crystal  space group  case  measured  functional  remark  energy of formation [eV per atom]
orthorhombic RhHf  Pmma  -  RhHf (Pm-3m): formation enthalpy -192 kJ/mol (give or take 0.023)  SOGGA  -  -0.83
Mg2AgGaTe3Se  Cm  Cm order with 50% unlike pairs  -  DFT (PBEsol)  -  -0.56
monoclinic Fe<sub>2</sub>Ge<sub>4</sub>SeTe<sub>5</sub>  C2/m  -  -  SevenNet-0 (machine-learned potential)  -  0.01
orthorhombic CuAsSe  Pbcn  -  -  TM  doubtful: it includes the strain energy of another functional's geometry  -0.03
monoclinic SnPTe<sub>3</sub>  P2<sub>1</sub>/m  -  -  rev-vdW-DF2  -  -0.01
tetragonal GaLa<sub>2</sub>Te  P4/mmm  -  -  DFT (PBEsol)  -  -1.00
tetragonal OsCs<sub>3</sub>S<sub>4</sub>  I4/mmm  -  -  MACE-MPA-0 (machine-learned potential)  doubtful: it relaxed to a cell whose proportions differ from the given one's by over 8%  -0.55
orthorhombic SnTi<sub>3</sub>N  Cmcm  -  -  DFT-LDA  doubtful: it includes the strain energy of another functional's geometry  -1.22
CaRhF6  R-3  -  -  DFT-LDA  doubtful: it includes the strain energy of another functional's geometry  -2.71
trigonal SnZn<sub>2</sub>Ni<sub>3</sub>  P-3m1  -  -  PET-OMat-S (machine-learned potential)  -  -0.20
monoclinic Al<sub>2</sub>Ga<sub>2</sub>N<sub>3</sub>P  Cm  -  -  r2SCAN+rVV10  -  -0.83
tetragonal Ga<sub>2</sub>Fe<sub>5</sub>Cr  I4/mmm  -  -  r2SCAN meta-GGA  doubtful: it relaxed to a cell whose proportions differ from the given one's by over 8%  0.06
triclinic C<sub>7</sub>H<sub>7</sub>ClN<sub>2</sub>O  P-1  -  -  DFT-LDA  doubtful: it includes the strain energy of another functional's geometry  -0.30
Ti2TaCu6  P6/mmm  -  -  DFT (PBEsol)  -  -0.08
tetragonal Ni<sub>8</sub>N  P4<sub>2</sub>/mnm  -  -  PET-OMat-S (machine-learned potential)  -  0.09
triclinic Hg<sub>4</sub>Cd<sub>2</sub>Se<sub>3</sub>S<sub>3</sub>  P1  -  -  PET-OMAD-S (machine-learned potential)  -  -0.32